| Formula | Space group | Case | Theory | Result | measured |
|---|---|---|---|---|---|
| tetragonal Nb3MoRu2 | P4/mmm, no. 123 | uniaxially strained by +1.5% along [001], zero transverse strain | PET-OMAD-S (machine-learned potential) | energy relative to the unstrained cell 3.715 meV/atom; uniaxial stress, positive in tension 4.985 GPa | - |
| orthorhombic SrCa3Co2Ag2N2 | Fmmm, no. 69 | - | HSE06 | formation energy -0.3 eV/atom | - |
| tetragonal Ti2MnRh2PdGa2 | P-4m2, no. 115 | - | r2SCAN | density of states within about 0.2 eV of the Fermi level 0.312 states/eV per atom; shear modulus (Hill average) 84.59 GPa; Young's modulus (Hill average) 223.0 GPa; elastic constant C11 326.6 GPa; elastic constant C12 117.2 GPa; elastic constant C13 171.3 GPa | - |
| monoclinic NbSn2PtS8 | P2/m, no. 10 | - | rev-vdW-DF2 | volume 21 Å³/atom | - |
| CsCl-type YbZn | - | - | TPSS | volume 22 Å³/atom | volume = 23.90 Å³/atom (diffraction) |
| trigonal MnCo3Ga2 | P-3m1, no. 164 | +1.2% uniaxial strain parallel to [1-100] | PBEsol | density of states within about 0.4 eV of the Fermi level 0.660 states/eV per atom; largest spin moment on one atom 2.804 μB; energy relative to the unstrained cell 0.998 meV/atom; uniaxial stress, positive in tension 2.457 GPa | - |
| orthorhombic NbW3C4 | Fmm2, no. 42 | - | PBEsol | density of states within about 0.2 eV of the Fermi level 0.355 states/eV per atom | - |
| hexagonal SiGe | P-6m2, no. 187 | +0.75% isotropic strain within the (10-10) plane | PET-MAD-S 1.6 (machine-learned potential) | volume 22 Å³/atom | - |